* Cu7Ag (110) (Fm-3m): DFT (r2SCAN) r2SCAN E_ads(H2O, molecular) -0.41 eV
* Co3Ga2 (R-3m), (10-11) surface: DFT (r2SCAN) surface energy 1.57 J/m^2
* K2CuNbS4 (Fddd): DFT (r2SCAN) density ρ 2.84 g/cm3, energy above the lowest-energy combination of other phases -4 meV per atom, cohesive energy E_c 4.21 eV atom⁻¹
* Ga2AlN3 (Cmc21): r2SCAN+rVV10 calculated E_g (direct) 3.20 eV [lab value: Ga2AlN3 (alloy, P63mc): band gap 4.09 eV (film, photoluminescence peak)]
* L21 YbAu2In: DFT (PBEsol) atomic volume 20.3 Å^3/atom [lab value: volume 20.18 Å³/atom (diffraction)]
* YPd8Au2 (C2/m), (010) surface: DFT (r2SCAN) surface energy 1.52 J/m^2
* AlI3Cl6 (C2/c): DFT (r2SCAN) magnetization M 0.00 μB/atom
* NaLaSn (P6_3/mmc): r2SCANh atomic volume 30.5 Å^3/atom
* Pu6HfO12 (R-3): DFT (r2SCAN) density ρ 10.93 g/cm3, energy above the lowest-energy combination of other phases -4 meV per atom, cohesive energy E_c 6.73 eV atom⁻¹, D(E_F) 0.90 per eV per atom
* LaIn3 (Pm-3m): DFT (r2SCAN) calculated electronic band gap 0.00 eV [lab value: band gap 0 eV (a metal, no gap)]
* rhombohedral mercury (10-10): r2SCAN+rVV10 surface energy 0.52 J/m^2
* AgCuInGaTe4 (I-4), neutral Ag vacancy (V_{Ag}), silver-rich environment: r2SCAN+rVV10 formation energy 0.29 eV
* CuBeGaTe3 (Cm): DFT (r2SCAN) K_0 56 GPa
* Cu2CdSiSe2S2 (C2): derived from HSE06, and from the study of doping limits (r2SCAN+rVV10, against HSE06's band edges) doping-limit window width 0.83 eV
* CoIr2 (Immm): DFT (r2SCAN) density ρ 18.64 g/cm3, energy above the lowest-energy combination of other phases 47 meV per atom, cohesive energy E_c 6.28 eV atom⁻¹, D(E_F) 1.11 per eV per atom
* ScB4 (P4/mbm): DFT-LDA density ρ 3.25 g/cm3, energy above the lowest-energy combination of other phases 58 meV per atom, D(E_F) 0.12 per eV per atom